Simulation summary

formula	symmetry	system	functional	remark	result	experiment
wurtzite zinc(II) sulfide	P6₃mc, hexagonal	-3.6% uniaxial strain along [11-20]	PET-OMAD-S (machine-learned potential)	-	volume 19 Å³/atom	unstrained ZnS (P63mc): volume 19.81 Å³/atom (diffraction)
NbMoS₄	P6̄m2, hexagonal	-0.5% uniaxial strain along [1-100]	GFN1-xTB (tight binding)	-	volume 17 Å³/atom	-
Na₂H₂OTe	Pm, monoclinic	-2% uniaxial strain along [010]	HSE06@PBE	-	theoretical band gap 2.2 eV	-
L12 Fe₃Pt	Pm3̄m, cubic	+2.4% biaxial strain in the (001) plane, other dimensions held	MEAM (force field)	-	energy relative to the unstrained cell 17.77 meV/atom; mean in-plane stress, positive in tension 8.840 GPa	-
Zn2PBr	R3m	+1% biaxial strain in the (0001) plane	PET-MAD-S 1.6+D3(BJ) (machine-learned potential)	-	energy relative to the unstrained cell 1.870 meV/atom; mean in-plane stress, positive in tension 1.315 GPa	-
lithium ditungstate	P1̄, triclinic	-1% biaxial strain in the (001) plane	HSE06@PBE	-	theoretical smallest direct gap 5.444 eV	unstrained Li2W2O7 (P-1): optical gap 4.03 eV (powder, absorption onset in UV-Vis diffuse reflectance)
CaZn2O3	P3m1	-	SevenNet-0 (machine-learned potential)	without LO-TO splitting	highest zone-center phonon frequency 560 cm-1	-
Mg₅ZnS₆	C2/m, monoclinic	-2% uniaxial strain along [100]	DFT (r2SCAN)	doubtful	hole mass (harmonic mean over directions) 0.576 m_e	-
silver(I) selenide	Cmcm, orthorhombic	started as Pnma	SevenNet-0 (machine-learned potential)	-	volume 24 Å³/atom	Ag2Se (P212121): volume 19.86 Å³/atom (290 K, diffraction)
SnO2	I41/amd	on the lattice of TiO2	DFT (PBEsol)	without LO-TO splitting	highest zone-center phonon frequency 987 cm-1	unstrained SnO2 (rutile, P42/mnm): highest zone-centre phonon 782 cm⁻¹ (single crystal, B2g, Raman active)
MgTi₂O₄	Fd3̄m, cubic	-	SevenNet-l3i5 (machine-learned potential)	-	volume 11 Å³/atom	-
NaVS₂	C2/m, monoclinic	+3% biaxial strain in the (001) plane	DFT (PBE)	doubtful	density of states within about 0.4 eV of the Fermi level 0.717 states/eV per atom	-
AgIn2Sn2	I4/mmm	-	optB88-vdW	-	density of states within about 0.2 eV of the Fermi level 0.461 states/eV per atom	-
SrSnSe₂	P4/mmm, tetragonal	-	DFT (PBE)	-	volume 30 Å³/atom	-
iron monotelluride	-	two-dimensional structure	WC	doubtful	density of states within about 0.2 eV of the Fermi level 0.604 states/eV per atom; spin polarisation near the Fermi level 49.30 %	-
Ge₄S₂SeTe	Pm, monoclinic	+2% biaxial strain in the (001) plane	HSE06@PBE	-	theoretical band gap 1.3 eV	-
hexagonal cesium magnesium trichloride	-	-0.5% biaxial strain in the (0001) plane	DFT (PBE)	without LO-TO splitting	highest zone-center phonon frequency 362 cm-1	-
BFO	P4mm, tetragonal	-	AM05	-	net magnetic moment 0.0 μB/atom	BiFeO3 (perovskite): saturation moment per atom 0.01 μB (in a saturating field, 5 K, weak ferromagnetism of canted antiferromagnet, epitaxial film, SQUID magnetometry)
Pt₂PdNiGe₄	Pm, monoclinic	at 6 GPa	optB88-vdW	-	density of states within about 0.2 eV of the Fermi level 0.296 states/eV per atom	-
AlB2-type NbB2	P6/mmm	-	DFT (PBE)	-	volume 9 Å³/atom	-
AuRuV₂O₇	C2, monoclinic	-	optB88-vdW	-	net magnetic moment 0.1 μB/atom	-
stannite Cu₂CoSiS₄	-	-	HSEsol	-	largest spin moment on one atom 2.508 μB	-
CoNi3	Cmmm	-	DFT (r2SCAN)	-	net magnetic moment 1.0 μB/atom	Co0.25Ni0.75 (alloy, fcc, Fm-3m): saturation moment per atom 0.876 μB (298 K)
4H-silicon carbide	-	-1.6% biaxial strain in the (0001) plane	GFN1-xTB (tight binding)	-	mean electron effective mass 0.53 m_e	unstrained SiC (4H, P63mc): electron mass 0.36 m_e (conductivity)
GeSiN₂O	Cc, monoclinic	Cc order with 71% unlike pairs	DFT (PBEsol)	-	density 3.729 g/cm³; mean distance to the nearest neighbour 1.699 Å	-
CuAl₄	Ccce, orthorhombic	at 10 GPa	DFT (PBEsol)	-	lattice constant a 5.331 Å; lattice constant b 10.53 Å; lattice constant c 5.337 Å; density 3.802 g/cm³; mean distance to the nearest neighbour 2.371 Å; shortest distance from Al to its first shell of neighbours 2.371 Å	-
Cu2S	Pn-3m	-	DFT (r2SCAN)	-	lattice constant a 4.909 Å; density 4.467 g/cm³; mean distance to the nearest neighbour 2.126 Å	Cu2S (chalcocite, orthorhombic): density 5.6 g/cm³
MgCdSeTe	Pmm2, orthorhombic	-	DFT (PBEsol)	-	density 4.696 g/cm³; mean distance to the nearest neighbour 2.655 Å; lattice constant a 4.424 Å; lattice constant b 4.440 Å; lattice constant c 6.181 Å; mean distance from the Cd site to its 4 nearest neighbours 2.728 Å	-
gallium sesquisulfide	Imm2, orthorhombic	-	WC	-	volume 21 Å³/atom	Ga2S3 (Cc): volume 21.34 Å³/atom (294 K, diffraction)
B20 cobalt monosilicide	-	+2.4% biaxial strain in the (111) plane	GFN1-xTB (tight binding)	without LO-TO splitting	highest zone-center phonon frequency 401 cm-1	unstrained CoSi (P213): highest zone-centre phonon 420 cm⁻¹ (single crystal, infrared reflectivity)
ordered PdSi₀.₂₅Ge₀.₇₅	Pm, monoclinic	-	DFT (r2SCAN)	-	density of states within about 0.2 eV of the Fermi level 0.238 states/eV per atom	-
ordered HgCl₀.₅I₀.₅	I4mm, tetragonal	+3% uniaxial strain along [110]	HSE06@PBE	-	theoretical band gap 2.6 eV	-